Calculated properties

crystal  symmetry  case  functional  remark  result  observed
tetragonal RbCaH2F  #123  Sb atom occupying a Ca lattice site (SbCa), 1 in 6  HSE12  -  computed HOMO-LUMO energy gap ΔEHL 1.619 eV; net spin magnetization integrated over the cell 1 μ_B; maximum atom-resolved spin moment 0.372 μ_B  -
La2PtAs2  P63/mmc  Bi substituting for As (6-fold site), 1 in 12  DFT-r2SCAN  -  substitution energy E_sub 1.27 eV  -
orthorhombic Cu2CdSiS4  #31  Ge atom occupying a Cu lattice site (GeCu), 1 in 8  DFT-HSE06  -  computed maximum bandgap in the neighbourhood of the Fermi energy 1.191 eV; computed HOMO-LUMO energy gap ΔEHL 0.710 eV; net spin magnetization integrated over the cell 1 μ_B; maximum atom-resolved spin moment 0.314 μ_B  undoped Cu2CdSiS4 (wurtz-stannite, Pmn21): band gap = 2.45 eV (300 K, indirect)
tetragonal MoIrCo3Ni3  #115  Pt atom occupying a Ni lattice site (PtNi) (next to 4 Co, 4 Ir and 4 Ni), 1 in 12  DFT-r2SCAN  -  electronic density of states near the Fermi level (within about 0.4 eV) 1.008 states/eV per atom; DOS spin polarization near EF -14.58 %; net spin magnetization integrated over the cell 22.9 μ_B; maximum atom-resolved spin moment 1.662 μ_B  -
cubic TiIrZnGa  #216  (110) face, 6.5 Å film  r²SCAN+SOC  -  WF 4.44 eV  -
tetragonal La3Pd2Si2N3  #139  -  r²SCAN+SOC  -  electronic density of states near the Fermi level (within about 0.2 eV) 0.374 states/eV per atom  -
trigonal Rb2LiCrI6  #164  (10-10) face, 13.6 Å film  PET-OMat-S (machine-learned potential)  -  surface energy γ 0.04 J/m2  -
trigonal Fe7Co2  #164  (10-10) face, 10.3 Å film  DFT-r2SCAN  -  electronic density of states near the Fermi level (within about 0.2 eV) 0.517 states/eV per atom; DOS spin polarization near EF -42.67 %; maximum atom-resolved spin moment 3.107 μ_B  -
NiSi  Pmmn  (110) surface, 8.8 Å film  r²SCAN+rVV10  -  electronic density of states near the Fermi level (within about 0.2 eV) 0.236 states/eV per atom  -
tetragonal CsRbBr2F2  #107  -  DFT-PBEsol  -  frequency of the lowest Γ-point optical mode (negative values denote imaginary frequencies) 38.38 cm^-1  -
hexagonal Bi2Ge3O9  #176  Fe atom occupying a Ge lattice site (FeGe), 1 in 6  DFT-HSE06  -  computed maximum bandgap in the neighbourhood of the Fermi energy 1.901 eV; computed HOMO-LUMO energy gap ΔEHL 1.842 eV; net spin magnetization integrated over the cell 4 μ_B; maximum atom-resolved spin moment 3.261 μ_B  -
tetragonal Ti4Nb4Rh  #139  Ta atom occupying a Nb lattice site (TaNb), 1 in 12  rev-vdW-DF2  -  electronic density of states near the Fermi level (within about 0.4 eV) 1.368 states/eV per atom  -
orthorhombic HfTiNbSi6  #44  (110) face, 9.1 Å film  PET-OMat-S (machine-learned potential)  -  surface energy γ 1.31 J/m2  -
orthorhombic GaBNP  #26  Al atom occupying a B lattice site (AlB), 1 in 8  r²SCAN+D3(BJ)  -  substitution energy E_sub -0.96 eV  -
monoclinic Hf2SeTe3  #6  two-dimensional crystal, 2 layers  DFT (LDA)  doubtful  WF 5.10 eV  -
YSc4AlN6  P2/m  neutral Al-on-Sc antisite (site 2 of 2), 24-atom cell  DFT-PBEsol  -  computed maximum bandgap in the neighbourhood of the Fermi energy 0.461 eV; computed HOMO-LUMO energy gap ΔEHL 0.461 eV  -
tetragonal RhCo6Ni  #123  -  DFT-PBEsol  -  average volume per atom 10.8 Å³/atom  -
trigonal Hf5Si4  #162  neutral O at an interstitial site (O_{i}), 54-atom cell  WC  -  electronic density of states near the Fermi level (within about 0.4 eV) 0.446 states/eV per atom  -
trigonal La3CoAl3Sn2  #157  neutral Co antisite on the La site (CoLa), 27-atom cell, from the pure elements  DFT-r2SCAN  doubtful  E_form 3.11 eV  -
Ca2RhIn8  P4/mmm  neutral Ca vacancy, 33-atom cell, from the pure elements  r²SCAN+D3(BJ)-ATM  -  E_form 2.05 eV  -
orthorhombic WCr  #74  (001) face, 12.8 Å film  DFT-r2SCAN  -  avg. NN distance rNN 2.557 angstrom; z_max − z_min of the slab's atomic positions 10.57 angstrom; minimum atomic pair distance r_min 2.492 angstrom  -
hafnon (HfSiO4)  -  Br atom occupying an O lattice site (BrO), 1 in 24  TASK  -  net spin magnetization integrated over the cell 1.001 μ_B; maximum atom-resolved spin moment 0.279 μ_B  -
trigonal Cs2Y2S3Te  #156  -  vdW-DF2  -  conduction-band effective mass 0.52 mₑ  -
tetragonal TiV3  #129  (100) face, 8.9 Å film  DFT-HSE06  -  WF 3.50 eV  -
monoclinic AgIBr2  #12  Hg atom occupying an Ag lattice site (HgAg), 1 in 8  MACE-MPA-0+D3(BJ) (machine-learned potential)  -  substitution energy E_sub -0.08 eV  -
tetragonal GaSb  #119  (100) face, 13.6 Å film  HSEsol  -  computed electronic band gap 0.00 eV  bulk GaSb (zincblende, F-43m): band gap = 0.7 eV (300 K)
hexagonal TiZn3  #194  (0001) face, 4.3 Å film  DFT-HSE06  -  computed electronic band gap 0.00 eV  -
D1a WNi4  -  (101) face, 9.0 Å film  r²SCAN+rVV10  -  WF 4.85 eV  -
orthorhombic ZrMnZn2Cu2  #44  -  DFT-HSE06  -  computed electronic band gap 0.00 eV  -
cinnabar-type CdTe  -  Mn atom occupying a Cd lattice site (MnCd), 1 in 12  DFT-r2SCAN  -  a 4.539 angstrom; c-axis lattice parameter 10.46 angstrom; mean dopant-site bond length (CN = 4) 2.783 angstrom; volumetric strain based on volume per atom -0.875 %  -
tetragonal SrMn2C2  #139  -  SevenNet-l3i5 (machine-learned potential)  -  shear modulus (VRH average) 47.11 GPa; isotropic Young's modulus in the Voigt–Reuss–Hill (VRH) scheme 123.3 GPa; C11 185.4 GPa; C12 79.68 GPa; C13 57.11 GPa; C33 206.9 GPa  -
tetragonal NbVB2  #109  -  HSE12s  -  computed electronic band gap 0.00 eV  -